First-principles data

Compound	Space group	System	expt.	Functional	Lowest direct QP gap from one-shot GW starting from r2SCAN [eV]	Difference between the direct and fundamental band gaps (G0W0 from r2SCAN) [eV]
rhombohedral cesium tribromogermanate	-	-	-	G0W0 from r2SCAN	2.20	0.00
tetragonal ordered K0.5Na0.5B5C	I4/m	-	-	G0W0 from r2SCAN	2.37	0.00
monoclinic Li3ScB2O6	P21/c	-	-	G0W0 from r2SCAN	8.46	0.05
monoclinic Ti2O4·3H2O	C2	start: r²SCAN	-	G0W0 from r2SCAN	5.54	0.35
hexagonal KGe3TaO9	P-6c2	-	-	G0W0 from r2SCAN	6.70	0.15
cubic AlScAc2O6	Fm-3m	start: r²SCAN	-	G0W0 from r2SCAN	5.68	0.00
cubic antiperovskite Rb3OBr	-	start: r²SCAN	-	G0W0 from r2SCAN	2.37	0.00
monoclinic Hf3SrRa2O9	P21/c	-	-	G0W0 from r2SCAN	5.82	0.00
double perovskite WCdSr2O6	P21/c	-	-	G0W0 from r2SCAN	5.23	0.09
tetragonal TiAg2BaS4	I-42m	-	-	G0W0 from r2SCAN	1.46	0.00
hexagonal strontium monoaluminate	P63	-	SrAl2O4 (P21): optical gap 6.5 eV (onset of fundamental absorption in VUV spectra)	G0W0 from r2SCAN	7.19	0.00
wolframite-type scandium orthotantalate	P2/c	-	-	G0W0 from r2SCAN	6.35	0.00